compound; symmetry; theory; remark; formation energy [eV per atom]; experimental value
Ge2W; I4/mmm, #139; PET-OMat-S (machine-learned potential); -; 0.07; -
intermetallic Ti3NbAl2; P-3m1, #164; PBEsol; -; -0.33; -
Hf6N2O; P-31m, #162; LDA; -; -1.69; -
intermetallic ZrPtZn2; F-43m, #216; vdW-DF3-opt1; -; -0.61; -
InGaSSe; Pm, #6; r2SCAN+rVV10; doubtful: it includes the strain energy of another functional's geometry; -0.69; -
cesium gallium hydride (CsGaH2); Cmcm, #63; LDA; doubtful: it includes the strain energy of another functional's geometry; -0.30; -
intermetallic HfFe4Pd; F-43m, #216; MACE-MPA-0 (machine-learned potential); -; -0.23; -
intermetallic TiNiCuIn; F-43m, #216; r2SCAN; -; -0.28; -
Cu2CdPbS2Se2; Fmm2, #42; LDA; doubtful: it includes the strain energy of another functional's geometry; -0.28; -
Zr2BC; Amm2; HSE06; -; -0.56; -
GaBNP; Pmc21, #26; r2SCAN+SOC; -; -0.37; -
BaAg2SiTeS2Se; Cm, #8; BLYP; doubtful: this method may have relaxed the cell to another structure than the given one; -0.81; -
cesium titanium chloride (Cs2TiCl6); P-3m1, #164; PBEsol; -; -1.92; Cs2TiCl6 (Fm-3m): formation enthalpy -1797 kJ/mol
intermetallic Ta5W; C2/m, #12; HSE06; -; -0.04; -
Mg2Zn2S3Te; Amm2, #38; PBEsol; -; -0.93; -
intermetallic Ni2In3; P-3m1, #164; MACE-MPA-0 (machine-learned potential); -; -0.17; formation enthalpy -104 kJ/mol, or -0.215 eV per atom (at 298 K)
strontium aluminum gold sulfide (SrAlAuS3); Cmcm, #63; HSE06; -; -1.11; -
AgC2N3; Cmcm, #63; rev-vdW-DF2; -; 0.36; -
Cs2KRbAu2P2; Pm, #6; r2SCAN+D3(BJ)-ATM; -; -0.58; -
Na2LiNb3O6; Cm; MACE-MPA-0 (machine-learned potential); -; -2.24; -
intermetallic YbPdLi4; F-43m, #216; MACE-MPA-0 (machine-learned potential); -; -0.11; -
AlY2Sc; P4/mmm; LDA; doubtful: it includes the strain energy of another functional's geometry; -0.16; -
BaTeF6; Fm-3m, #225; BEEF-vdW; doubtful: it includes the strain energy of another functional's geometry; -2.87; -
MgZnSeS; Cc, #9; LDA; doubtful: it includes the strain energy of another functional's geometry; -1.06; -